Simulation summary

Calculations on 4H-SiC with PET-OMAD-S (machine-learned potential) yield a formation energy per atom of -0.3 eV per atom. Experiment gives it a formation enthalpy of -66.6 kJ/mol (4H). With r2SCAN meta-GGA, we obtain for Ca3GeO (space group Imma) a length of lattice vector a of 6.647 angstrom, a cell length b of 9.404 angstrom, a unit-cell edge length c of 6.672 angstrom, a calculated density of 3.326 g/cm³ and an avg. NN distance rNN of 2.506 angstrom. Measurements on it find a = 6.676, b = 9.441, c = 6.676 Å (single crystal, 100 K, single-crystal XRD, on the paper's own axes). With GFN1-xTB (tight binding), we obtain for ZrSi5N8 (space group I-4) a me* of 4.13 m0. Calculations on BaGeO3 (space group P63/mmc) with DFT (PBE) yield a formation energy per atom of -2.2 eV per atom. With rigid-ion Morse (force field), we obtain for Sn2GeSiO8 (space group Cmm2) (-1.5% biaxial strain in the (010) plane) a volume per atom of 10 Å³ per atom. Calculations on Zr2TaMoSi4 (space group Pmm2) with AM05 yield a calculated band gap of 0.0 eV. With DFT (PBEsol), we obtain for RhCo (space group P3m1) ((0001) in-plane biaxial strain of +1.2%) a length of lattice vector a of 2.634 angstrom, a unit-cell edge length c of 8.208 angstrom, a calculated density of 10.90 g/cm³, an avg. NN distance rNN of 2.484 angstrom, a minimum first-shell distance around Co of 2.409 angstrom and a d_max from Co to its first coordination shell of 2.634 angstrom. With DFT (PBEsol), we obtain for KNbO3 (space group Pm-3m) a length of lattice vector a of 3.986 angstrom, a calculated density of 4.719 g/cm³, an avg. NN distance rNN of 2.158 angstrom, a minimum first-shell distance around Nb of 1.993 angstrom and a d_max from Nb to its first coordination shell of 1.993 angstrom. In experiments on it, a = 4.01 Å (perovskite) and the density is 4.634 g/cm³ (cubic perovskite, calculated from crystal structure). With DFT (PBEsol), we obtain for PtCu2Al6 (space group P-3m1) an average DOS within approximately ±0.2 eV of the Fermi level of 0.301 states/eV per atom. Calculations on Cr (space group I-43m) with DFT-LDA yield an average DOS within approximately ±0.4 eV of the Fermi level of 1.250 states/eV per atom and a largest atomic spin magnetic moment of 0.000 μ_B. As measured, Cr (bcc, Im-3m) has an ordered moment of 0.4 μB (for Cr, approximate value). Calculations on FeCoNi2 (space group Pmm2) ((100) biaxial strain, ε∥ = +2.4%, ε⊥ = 0) with DFT (PBEsol) yield a magnetic moment per atom of 1.4 Bohr magnetons per atom. With MACE-MPA-0 (machine-learned potential), we obtain for Sb2O3 (space group Pccn) (+1.5% biaxial strain in the (001) plane) a volume per atom of 19 Å³ per atom. Experimentally, unstrained Sb2O3 (Pccn) has a volume of 16.50 Å³/atom (diffraction).